Within r²SCAN, CaIn2 (Imma) is found to have a volume of 27.3 Å³ per atom.

ScBeAlSi2 (P3m1) was studied in r²SCAN, where its volume equals 17.2 Å³ per atom.

RhBO3 (P6322) was studied in r²SCAN, where its volume equals 9.2 Å³ per atom.

Within r²SCAN, Nb3Re3Si2B (P-62m) is found to have a volume of 14.0 Å³ per atom.

Within r2SCAN+rVV10, Bi2InAlSe6 (R3m) is found to have a volume of 26.1 Å³ per atom.

Within r²SCAN, KInSiTe4 (I-4) is found to have a volume of 37.8 Å³ per atom.

Within r²SCAN, IrZnGa2 (Fm-3m) is found to have a volume of 14.4 Å³ per atom.

KGeCl3 (P21/m) was studied in r2SCAN+rVV10, where its volume equals 27.6 Å³ per atom.

Within r2SCAN+rVV10, Y2S3 (R-3c) (NSP calculation) is found to have a volume of 25.1 Å³ per atom. When Y2S3 (P21/m) is measured, the volume is 23.57 Å³/atom (293 K, diffraction).

Within r2SCAN+rVV10, Ag2HgSnSe4 (I-42m) is found to have a volume of 27.7 Å³ per atom. As measured, Ag2HgSnSe4 (Pmn21) has a volume of 27.13 Å³/atom (diffraction).

La4PaCoRu (Cc) was studied in r²SCAN, where its volume equals 28.2 Å³ per atom.

Within r²SCAN, RbNbWO6 (Cc) is found to have a volume of 15.7 Å³ per atom.

Within r²SCAN, Sr2Au3Hg (Cm) is found to have a volume of 25.5 Å³ per atom.

fluoborite (Mg3(BO3)F3) was studied in r²SCAN, where its volume equals 10.4 Å³ per atom. When it is measured, the volume is 10.41 Å³/atom (diffraction).

GeBrF (Pnma) was studied in r2SCAN+rVV10, where its volume equals 23.0 Å³ per atom.

ordered Ba0.5Sr0.5Pt (Pmma) was studied in GGA-PBEsol, where its volume equals 28.0 Å³ per atom.

Within r²SCAN, NaLi2Si (R-3m) is found to have a volume of 21.4 Å³ per atom.

Within r²SCAN, Pt2Al3 (P-3m1) is found to have a volume of 16.0 Å³ per atom.

Rh2Ir7C (R3m) was studied in r²SCAN, where its volume equals 13.3 Å³ per atom.

Within r²SCAN, LiZnGa (P-3m1) is found to have a volume of 15.7 Å³ per atom.

Within r²SCAN, Li2MgPb (Fm-3m) is found to have a volume of 19.4 Å³ per atom. When it is measured, the volume is 19.49 Å³/atom (diffraction).

Within r²SCAN, AlSbF6 (R-3) is found to have a volume of 13.5 Å³ per atom.

ZnSeS2 (Ama2) was studied in r²SCAN, where its volume equals 23.3 Å³ per atom.

Within r²SCAN, Ti2SnC MAX phase is found to have a volume of 14.9 Å³ per atom.